DFT results

- MgTaCo4Ga2 (space group P4/mmm), +1.5% uniaxial strain along [110]: DFT (r2SCAN) volume 13 Å³/atom
- Pd₄In (space group Imma, orthorhombic): MACE-MPA-0 (machine-learned potential) volume 17 Å³/atom
- TaPt₃ (space group Pm-3m, cubic): hybrid DFT (HSE06) volume 16 Å³/atom [measured: TaPt3 (Pmmn): volume 15.39 Å³/atom (diffraction)]
- MgIn2O4 (space group Cmce): hybrid DFT (HSE06) volume 12 Å³/atom
- PtCoO₂ delafossite, uniaxially strained by -3% along [1-100]: MACE-MPA-0 (machine-learned potential) volume 11 Å³/atom
- RbBiS₂ (space group R3m, rhombohedral): DFT (r2SCAN) volume 29 Å³/atom
- La₂Cu₂PbSn (space group P-6m2, hexagonal), biaxial ε∥ = +1.6%, (0001) plane: r2SCAN+D3(BJ) volume 25 Å³/atom
- Ca2CdZnSe4 (space group Amm2): DFT (r2SCAN) volume 30 Å³/atom
- LaO₂ (space group Fm-3m, cubic): MACE-MPA-0 (machine-learned potential) volume 16 Å³/atom
- K₂PdF₃Cl (space group Amm2, orthorhombic): DFT (r2SCAN) volume 20 Å³/atom
- lithium niobate-type MgTiO₃, biaxial ε∥ = +2%, (0001) plane: DFT-PBEsol volume 10 Å³/atom [measured: unstrained MgTiO3 (R-3): volume 10.25 Å³/atom (diffraction)]
- Cu₂CdSnSeTe₃ (space group Cm, monoclinic), uniaxially strained by -1% along [100]: DFT-PBEsol volume 28 Å³/atom
- Al₄Zr₂C₅ (space group R-3m, rhombohedral), biaxial ε∥ = +1.5%, (10-10) plane: DFT (r2SCAN) volume 12 Å³/atom [measured: unstrained Al4Zr2C5 (R3m): volume 11.86 Å³/atom (diffraction)]
- Na₂PbF₂I₄ (space group I4/mmm, tetragonal): DFT-PBEsol volume 30 Å³/atom
- Ba₂Si₃O₈ (space group P2₁, monoclinic), biaxial ε∥ = -1.5%, (001) plane: rigid-ion Morse (force field) volume 16 Å³/atom [measured: unstrained Ba2Si3O8 (P21): volume 15.67 Å³/atom (diffraction)]
- Rb₃OsS₄ (space group I4/mmm, tetragonal): DFT (r2SCAN) volume 30 Å³/atom
- KNaLiAg3P2 (space group R3m): DFT (r2SCAN) volume 22 Å³/atom
- ordered AlP₀.₅Sb₀.₅ (space group Fdd2, orthorhombic), I-4 ordering: hybrid DFT (HSE06) volume 24 Å³/atom
- Co₂CuAl₄ (space group R-3m, rhombohedral): SevenNet-0 (machine-learned potential) volume 13 Å³/atom
- TiCoRhSi (space group Cmmm, orthorhombic), at 2.5 GPa: DFT-PBEsol volume 12 Å³/atom
- IrSi (space group P21/c): DFT (r2SCAN) volume 14 Å³/atom [measured: IrSi (Pnma): volume 13.99 Å³/atom (diffraction)]
- NiAs-type ZrTe (space group P6₃/mmc, hexagonal): DFT-PBEsol volume 23 Å³/atom [measured: volume 22.49 Å³/atom (diffraction)]
- Ca₂La₂Pd₂CuAg (space group Cm, monoclinic), at 1.5 GPa: DFT-PBEsol volume 24 Å³/atom
- MgTaRh₂ (space group Fm-3m, cubic): DFT-PBEsol volume 15 Å³/atom